crystal, space group, system, experimental value, method, remark, result
Hf₃Zr₄N₇, No. 2, "point defect F_N (next to 6 Zr), site fraction 1/14", -, DFT (PBE), -, energy of substitution 0.40 eV
FeS₂, -, "(001)-oriented slab, ~8 Å thick, outermost S replaced by Se", -, DFT (PBEsol), -, electron affinity 4.42 eV
(010) ZrTiN₂O surface, No. 9, 10.8 Å thick film, -, DFT (PBEsol), doubtful: it includes the strain energy of another functional's geometry, surface formation energy 1.48 J/m^2
AgInGe₂O₆, No. 148, -, -, DFT (PBEsol), -, calculated energy band gap 1.00 eV
FeI₂, No. 164, "two-dimensional (2D) nanosheet, thickness of 2 layers", -, rev-vdW-DF2, not the ground state, "near-Fermi-level density of states (DOS, window half-width ≈ 0.2 eV) 1.105 states/eV per atom; spin polarization P close to the Fermi level -96.76 %; largest atomic spin magnetic moment 3.361 μ_B"
(010) ottemannite Sn₂S₃ surface, -, 3.8 Å thick film, "bulk Sn2S3 (Pnma): band gap 1.15 eV (powder, optical measurement)", HSE06@PBE, -, calculated energy band gap 3.07 eV
Be9MgGa2, P-62m, -, -, DFT (PBE), doubtful: it includes the strain energy of another functional's geometry, ΔE_mix vs. P-6m2 Be₃Mg and P-6m2 Be₃Ga -48.64 meV atom⁻¹
ZrSeTe, P3m1, "sheet, 1 layer", -, DFT (LDA), -, "near-Fermi-level density of states (DOS, window half-width ≈ 0.2 eV) 0.274 states/eV per atom"
WCrO6, P4/mmm, -, -, DFT (PBEsol), doubtful, calculated energy band gap 0.00 eV
SnCuO₂, No. 99, "two-dimensional (2D) nanosheet, thickness of 3 layers", -, r²SCAN+D3(BJ), doubtful, workfunction 5.41 eV
(010) AlBNP surface, No. 8, 4.6 Å thick film, -, DFT (PBEsol), -, workfunction 4.38 eV
SiC₃O₈, No. 5, -, -, DFT (PBEsol), -, V/N 8.6 A^3/atom